In experiments on RbLiBr2 (Cmcm) at ambient pressure, the volume is 31.56 Å³/atom (diffraction). At the MACE-MPA-0 (machine-learned potential) level, RbLiBr₂ in No. 71 (external pressure of 3 GPa) shows a mean atomic volume of 28.6 Å³ per atom.

According to r2SCAN, LaYMo₂B₂N₂ in No. 99 has a mean atomic volume of 13.9 Å³ per atom.

According to PET-OMAD-S (machine-learned potential), SrPb3S4 in R-3m has a mean atomic volume of 26.1 Å³ per atom.

In the lab, YVO4 (I41/amd) shows a volume of 13.28 Å³/atom (diffraction). According to optB88-vdW, scheelite-type YVO₄ has a mean atomic volume of 12.0 Å³ per atom.

According to AM05, SrMg2N2 in P-3m1 (+1% biaxial strain in the (0001) plane) has a mean atomic volume of 14.5 Å³ per atom.

At the PBEsol level, MgZnHgO₃ in No. 10 (-1% axial strain in the [001] direction) shows a mean atomic volume of 11.8 Å³ per atom.

At the SevenNet-0 (machine-learned potential) level, BaRh2Ga3 in P6/mmm shows a mean atomic volume of 19.8 Å³ per atom.

Experimentally, unstrained ZrGeO4 (I41/a) has a volume of 10.41 Å³/atom (diffraction). At the rigid-ion Morse (force field) level, ZrGeO₄ in No. 65 ((001) biaxial strain, ε = +1.5%) shows a mean atomic volume of 11.3 Å³ per atom.